Task: estimate the PBEsol result for the (11-20) surface of AgCuClBr [P3m1] (6.0 Å film).
Answer: mean nearest-neighbour distance 2.371 Å, extent of the slab's atomic coordinates along the surface normal 4.327 Å and shortest interatomic distance d_min 2.268 Å

Task: estimate the PBEsol result for a neutral O vacancy (next to 1 Cu and 3 In) in CuInAlO4 [R3m] (28-atom cell, from the pure elements).
Answer: formation energy 3.44 eV

Q: What does LAK give for the (010) surface of monoclinic HfO2 [P21/c] (5.2 Å film)?
A: The ionization potential (IP) is 4.15 eV.

Task: estimate the r2SCAN result for a sheet of monoclinic ordered GeS0.5Se0.5 [P2_1/m] (3-layer stack) (remark: doubtful).
Answer: electron effective mass 1.89 mₑ

Q: What does PBE give for monoclinic ordered Sc0.5In0.5N [C2/m]?
A: The unit-cell edge length a is 16.88 Å, the unit cell dimension b is 3.259 Å and the c is 5.647 Å.

Task: estimate the PBE result for the point defect N_O in calcite-type scandium borate [R-3c] (doped with 8.33% nitrogen).
Answer: total magnetization of the cell 0.999 Bohr magnetons and maximum spin magnetic moment on a single atom 0.530 Bohr magnetons

Q: What does PET-OMAD-S (machine-learned potential) give for the orthorhombic sodium tellurite (100) surface [Pma2] (slab thickness = 5.3 Å)?
A: The surface formation energy is 0.39 J/m².

Q: What does r2SCAN give for the point defect C_N in rhombohedral LiCa3MgB3N6 [R-3m] (1 in every 12 substituted)?
A: The total magnetization of the cell is 1 Bohr magnetons and the maximum spin magnetic moment on a single atom is 0.196 Bohr magnetons.

Task: estimate the r2SCAN result for the point defect Al_Ti (site 2 of 2) in orthorhombic HfZrTi2O8 [Imm2] (doped with 16.7% aluminum).
Answer: unit-cell edge length a 6.666 Å, unit cell dimension b 6.663 Å, c 6.187 Å, mean dopant–neighbour distance over the 6 closest atoms 1.951 Å and change in average atomic volume -0.778 %

Q: What does optB86b-vdW give for tetragonal Ru8Ge2BP [I4mm] (remark: doubtful: the cell and its end members may not have kept one structure)?
A: The Ru4GeP–Ru4GeB mixing energy (P4mm endmembers as reference) is 6.217 meV atom⁻¹.

As measured, undoped Si3N4 (amorphous) has a band gap of 5.0 eV (298 K).
Q: What does PBE give for the point defect C_N (site 2 of 2) in beta-silicon nitride (1 in every 16 substituted)?
A: The calculated widest band gap in the vicinity of the Fermi level is 2.995 eV and the calculated energy gap between occupied and unoccupied states is 0.538 eV.

Q: What does PET-OMat-S (machine-learned potential) give for Ge substituting for Si in 3R-CaSi2 [R-3m] (under -1.2% of biaxial strain in the (0001) plane, 1 in 32)?
A: The ΔE_sub is -0.06 eV.

Q: What does PBEsol give for orthorhombic PtPdSi [Amm2]?
A: The unit-cell edge length a is 3.508 Å, the unit cell dimension b is 11.19 Å, the c is 6.463 Å, the density is 12.95 g/cm3, the mean nearest-neighbour distance is 2.442 Å and the avg. distance from Pt to its 4 NNs is 2.541 Å.

Task: estimate the PBE result for the tetragonal MgTaNbO6 (100) surface [P4_2nm] (slab thickness = 4.8 Å).
Answer: mean nearest-neighbour distance 1.883 Å, extent of the slab's atomic coordinates along the surface normal 4.506 Å and shortest interatomic distance d_min 1.798 Å

Task: estimate the PBEsol result for tetragonal Cd2MgZnTe4 [P-42m].
Answer: electron effective mass 0.09 mₑ

When GaTe0.5Se0.5 (alloy, monoclinic, C2/m) is measured, the band gap is 1.8 eV (nanostructure, photoluminescence).
Task: estimate the HSE06@PBE result for a sheet of hexagonal ordered GaTe0.5Se0.5 [P6_3mc] (1 monolayer).
Answer: calculated VBM–CBM gap 2.00 eV

Q: What does PBEsol give for the point defect P_Se (4-fold site) in rhombohedral potassium tetraselenoantimonate [R3c] (1 in every 16 substituted)?
A: The ΔE_sub is 2.42 eV.

Task: estimate the rVV10 result for a sheet of VMoO5 [P4/n] (2 layers).
Answer: DOS within ~0.2 eV of EF 0.097 states/eV per atom, spin polarization near the Fermi level 38.86 % and maximum spin magnetic moment on a single atom 0.586 Bohr magnetons

Q: What does PBE+U give for tetragonal YInV2O8 [I-4]?
A: The electron effective mass is 1.74 mₑ.

Q: What does PET-OMAD-S (machine-learned potential) give for Bi4Se4IBr3 [Pm]?
A: The enthalpy of formation is -0.58 eV per atom.

Task: estimate the PBE result for the point defect Bi_Pb (site 1 of 2) in monoclinic Pb6SeS5 [C2/m] (doped with 16.7% bismuth) (remark: doubtful).
Answer: unit-cell edge length a 7.362 Å and c 7.489 Å

Q: What does PBEsol give for the orthorhombic sodium cobalt oxide (010) surface [Pmmn] (slab thickness = 8.6 Å)?
A: The net spin moment is 0.25 μ_B/atom.

Q: What does LDA give for a sheet of HfZrS2Te2 (remark: doubtful)?
A: The work function φ is 4.92 eV.

Q: What does SevenNet-0 (machine-learned potential) give for cubic CaTe2 [Pa-3]?
A: The enthalpy of formation is -1.03 eV per atom.

Q: What does PBE give for the monoclinic PtPdTe4 (010) surface [P2_1/c] (slab thickness = 13.5 Å)?
A: The work function φ is 4.51 eV.

Task: estimate the SevenNet-0 (machine-learned potential) result for hexagonal AuBeSb [P6_3mc] (remark: doubtful: it relaxed to a cell whose proportions differ from the given one's by over 8%).
Answer: atomic volume 20.8 Å³/atom

Task: estimate the PBEsol result for the orthorhombic MgZr2O5 (001) surface [Cmcm] (slab thickness = 10.4 Å).
Answer: mean nearest-neighbour distance 1.962 Å, extent of the slab's atomic coordinates along the surface normal 9.309 Å and shortest interatomic distance d_min 1.822 Å

Task: estimate the PBE+D3(BJ) result for the trigonal Ge2SiC (11-20) surface [P3m1] (slab thickness = 5.4 Å).
Answer: DOS within ~0.2 eV of EF 0.597 states/eV per atom

Q: What does r2SCAN give for trigonal Sn2GeSe6 [P-31m]?
A: The calculated VBM–CBM gap is 0.40 eV.

Q: What does WC give for the point defect P_As in thortveitite-type magnesium pyroarsenate [C2/m] (1 in every 6 substituted) (remark: doubtful: it includes the strain energy of another functional's geometry)?
A: The ΔE_sub is -4.36 eV.

Task: estimate the HSE06 result for a (0001) film of bismuth (thickness ~8 Å, Sb replacing the outermost Bi atoms) (remark: doubtful: the k-points may have missed a band edge, or a crossing of bands).
Answer: work function φ 4.99 eV

Q: What does PBE give for the rhombohedral La2ScAlO6 (11-20) surface [R-3] (slab thickness = 11.1 Å) (remark: doubtful: it includes the strain energy of another functional's geometry)?
A: The surface formation energy is 0.99 J/m².